Calculated properties

Al7As3P4 (R3m, #160) was studied in PBEsol, where its V/N equals 21 Å^3/atom.
Within MACE-MPA-0 (machine-learned potential), hexagonal Pd2Ge (P-62m, #189) is found to have a V/N of 15 Å^3/atom.
Within PBEsol, TaBa2O4 (I4/mmm, #139) (+0.8% uniaxial strain parallel to [001]) is found to have a V/N of 16 Å^3/atom.
half-Heusler NiScSb (F-43m, #216) was studied in MS2, where its V/N equals 18 Å^3/atom.
Zn2MgTe3 (Imm2, #44) was studied in MACE-MPA-0 (machine-learned potential), where its V/N equals 31 Å^3/atom.
Within PBEsol, alpha-boron suboxide is found to have a V/N of 7 Å^3/atom. As measured, it has a volume of 7.34 Å³/atom (diffraction).
Within BEEF-vdW, MnCu2SbS4 (Fmm2, #42) (moments aligned in the same direction) is found to have a V/N of 22 Å^3/atom.
Within r²SCAN, Fe3Co3Ni (I4mm) (+1.2% biaxial strain in the (110) plane) is found to have a V/N of 11 Å^3/atom.
Within PET-OMAD-S (machine-learned potential), Mo3SiC (Cmcm, #63) is found to have a V/N of 13 Å^3/atom.
Within HSE12s, MgCo2B2 (I4/mmm) is found to have a V/N of 9 Å^3/atom.
ReRbO3Cl (P21/m, #11) was studied in r²SCAN, where its V/N equals 21 Å^3/atom.
IrNi3Au6Al2 (P3m1) was studied in PBEsol, where its V/N equals 16 Å^3/atom.
C2N2S2Se (Pnma, #62) (P = 1.5 GPa) was studied in r2SCAN+D4, where its V/N equals 18 Å^3/atom. In experiments on C2N2S2Se (Pnma) at ambient pressure, the volume is 20.37 Å³/atom (diffraction).
Within r²SCAN, Cu3Ni3Ti2 (R32, #155) is found to have a V/N of 12 Å^3/atom.
Within SG4, AlMn4Ti (F-43m, #216) is found to have a V/N of 12 Å^3/atom.
AuLuP2 (P4/nmm, #129) was studied in MACE-MPA-0 (machine-learned potential), where its V/N equals 18 Å^3/atom.
Within PBEsol, NiPd2RuSi4 (Pm, #6) (+1% uniaxial strain parallel to [010]) is found to have a V/N of 14 Å^3/atom.
Zn2Hg3S5 (R3m, #160) was studied in MACE-MPA-0+D3(BJ) (machine-learned potential), where its V/N equals 23 Å^3/atom.
Tl3Er (Pm-3m, #221) was studied in PBEsol+U, where its V/N equals 26 Å^3/atom. When it is measured, the volume is 25.32 Å³/atom (diffraction).
Within CHGNet 0.3.0 (machine-learned potential), WV2N3 (P3, #143) is found to have a V/N of 10 Å^3/atom.
Hg2GeSiAs4 (P1, #1) was studied in PET-OMat-S (machine-learned potential), where its V/N equals 26 Å^3/atom.
Pd2Co (Immm, #71) (moments aligned in the same direction) was studied in BEEF-vdW, where its V/N equals 14 Å^3/atom.
Within PBEsol, CrGaAl2 (I4/mmm) is found to have a V/N of 14 Å^3/atom.
α-pentatantalum trisilicide (I4/mcm, #140) was studied in PBEsol, where its V/N equals 16 Å^3/atom. In the lab, it shows a volume of 15.76 Å³/atom (diffraction).